DFT results

| Crystal | Symmetry | Case | lab value | Method | Remark | Result |
|---|---|---|---|---|---|---|
| La₂ScAlO₆ | R3̄ | - | - | SevenNet-0 (machine-learned potential) | - | wavenumber of the lowest-lying optical phonon at the Brillouin zone centre (negative if imaginary) 35.81 cm^-1 |
| hexagonal CdS | - | uniaxial ε_[112̄0] = +3%, ε⊥ = 0 | - | DFT (PBEsol) | - | wavenumber of the lowest-lying optical phonon at the Brillouin zone centre (negative if imaginary) 44.30 cm^-1 |
| zinc blende AlP | F4̄3m | +1% equibiaxial strain in (110) | unstrained AlP (F-43m): electronic permittivity 7.54, refractive index 3.03 (near band-gap wavelength) | DFT (PBEsol) | - | wavenumber of the lowest-lying optical phonon at the Brillouin zone centre (negative if imaginary) 424.3 cm^-1; ε∞ (isotropic average) 8.349; long-wavelength index of refraction (isotropic average) 2.889 |
| TiSi₂O₆ | C222 | under 2 GPa | - | DFT (PBEsol) | - | wavenumber of the lowest-lying optical phonon at the Brillouin zone centre (negative if imaginary) -83.70 cm^-1 |
| KLiZrN₂ | P4̄m2 | - | - | PET-OMat-S (machine-learned potential) | - | wavenumber of the lowest-lying optical phonon at the Brillouin zone centre (negative if imaginary) 87.11 cm^-1 |
| Na₄NBr | P6̄m2 | - | - | DFT (PBE) | - | wavenumber of the lowest-lying optical phonon at the Brillouin zone centre (negative if imaginary) -138.4 cm^-1 |
| MoSiC₂ | P3m1 | -1.5% strain applied along the [0001] axis | - | PET-OMat-S (machine-learned potential) | - | wavenumber of the lowest-lying optical phonon at the Brillouin zone centre (negative if imaginary) 136.1 cm^-1 |
| Mg₄SeTe₃ | P3m1 | -0.5% equibiaxial strain in (0001) | - | DFT (PBE) | - | wavenumber of the lowest-lying optical phonon at the Brillouin zone centre (negative if imaginary) 31.15 cm^-1; ε∞ (isotropic average) 5.337; long-wavelength index of refraction (isotropic average) 2.310 |
| PbFCl-type BaFCl | - | - | - | DFT (PBEsol) | - | wavenumber of the lowest-lying optical phonon at the Brillouin zone centre (negative if imaginary) 80.45 cm^-1 |
| Cd₃Be₃S₄Se₂ | P3m1 | - | - | PET-OMAD-S (machine-learned potential) | - | wavenumber of the lowest-lying optical phonon at the Brillouin zone centre (negative if imaginary) 28.61 cm^-1 |
| CaMgGe | F4̄3m | - | - | DFT (r2SCAN) | - | wavenumber of the lowest-lying optical phonon at the Brillouin zone centre (negative if imaginary) 207.2 cm^-1 |
| NiSi | Pmmn | uniaxial ε_[100] = -2.25%, ε⊥ = 0 | - | PET-OMat-S (machine-learned potential) | - | wavenumber of the lowest-lying optical phonon at the Brillouin zone centre (negative if imaginary) 191.2 cm^-1 |
| W2Mo | P-3m1 | +1.5% biaxial strain in the (0001) plane, other dimensions held | - | DFT (PBEsol) | - | wavenumber of the lowest-lying optical phonon at the Brillouin zone centre (negative if imaginary) 151.9 cm^-1 |
| InGaAs₂ | P3m1 | +1.6% equibiaxial strain in (0001) | - | GFN1-xTB (tight binding) | - | wavenumber of the lowest-lying optical phonon at the Brillouin zone centre (negative if imaginary) 15.91 cm^-1 |
| MoSi₄C₅ | P3m1 | - | - | MACE-MPA-0 (machine-learned potential) | - | wavenumber of the lowest-lying optical phonon at the Brillouin zone centre (negative if imaginary) 99.20 cm^-1 |
| HfNb₃Si₄ | Pmmm | - | - | PET-OMAD-S (machine-learned potential) | - | wavenumber of the lowest-lying optical phonon at the Brillouin zone centre (negative if imaginary) -62.57 cm^-1 |
| InAlNSb | P3m1 | - | - | PET-MAD-S 1.6 (machine-learned potential) | - | wavenumber of the lowest-lying optical phonon at the Brillouin zone centre (negative if imaginary) 74.99 cm^-1 |
| Al2AsSb | R3m | +1% uniaxial strain along [11-20] | - | DFT (r2SCAN) | - | wavenumber of the lowest-lying optical phonon at the Brillouin zone centre (negative if imaginary) 64.19 cm^-1 |
| W2NiAl5 | P4/mmm | - | - | EAM (force field) | - | wavenumber of the lowest-lying optical phonon at the Brillouin zone centre (negative if imaginary) 71.25 cm^-1 |
| hcp Ti | - | +1.6% equibiaxial strain in (0001) | - | GFN1-xTB (tight binding) | - | wavenumber of the lowest-lying optical phonon at the Brillouin zone centre (negative if imaginary) 154.6 cm^-1 |
| B₂NP | P3m1 | - | - | DFT (LDA) | - | wavenumber of the lowest-lying optical phonon at the Brillouin zone centre (negative if imaginary) 268.6 cm^-1 |
| WMoO₆ | P4mm | -1.6% equibiaxial strain in (001) | - | DFT (PBEsol) | doubtful | wavenumber of the lowest-lying optical phonon at the Brillouin zone centre (negative if imaginary) -430.0 cm^-1 |
| MgZnO₂ | P3m1 | - | - | MACE-MPA-0 (machine-learned potential) | - | wavenumber of the lowest-lying optical phonon at the Brillouin zone centre (negative if imaginary) 128.2 cm^-1 |
| MoSi2-type OsAl₂ | - | -0.8% equibiaxial strain in (001) | - | DFT (r2SCAN) | - | wavenumber of the lowest-lying optical phonon at the Brillouin zone centre (negative if imaginary) 262.0 cm^-1 |
| TiSi | Cmmm | at 7.5 GPa | - | DFT (LDA) | - | wavenumber of the lowest-lying optical phonon at the Brillouin zone centre (negative if imaginary) 167.8 cm^-1 |
| Ga₄Al₂P₅As | Pmm2 | - | - | PET-MAD-S 1.6 (machine-learned potential) | - | wavenumber of the lowest-lying optical phonon at the Brillouin zone centre (negative if imaginary) 63.13 cm^-1 |
| Na₂Ag₂SeTe | P4mm | - | - | DFT (PBEsol) | - | wavenumber of the lowest-lying optical phonon at the Brillouin zone centre (negative if imaginary) 45.93 cm^-1 |
| alpha-SnO | P4/nmm | +1.6% biaxial strain in the (001) plane, other dimensions held | - | revPBE+D3(BJ) | - | wavenumber of the lowest-lying optical phonon at the Brillouin zone centre (negative if imaginary) 102.3 cm^-1 |
| GaAlAsSb | R3m | at the lattice parameters of GaAlPSb | - | DFT (PBE) | - | wavenumber of the lowest-lying optical phonon at the Brillouin zone centre (negative if imaginary) 50.25 cm^-1 |
| berndtite (SnS₂) | P3̄m1 | under 3 GPa | SnS2 (P-3m1) at ambient pressure: electronic permittivity 5.7 (along c, infrared reflectivity) | PBE+D3(BJ) | - | wavenumber of the lowest-lying optical phonon at the Brillouin zone centre (negative if imaginary) 209.3 cm^-1; ε∞ (isotropic average) 9.389 |
| WS₃ | Pm3̄m | +4.5% equibiaxial strain in (001) | - | GFN1-xTB (tight binding) | - | wavenumber of the lowest-lying optical phonon at the Brillouin zone centre (negative if imaginary) -188.2 cm^-1 |
| K₂SnGeO₄ | C2 | - | - | DFT (LDA) | - | wavenumber of the lowest-lying optical phonon at the Brillouin zone centre (negative if imaginary) 39.80 cm^-1 |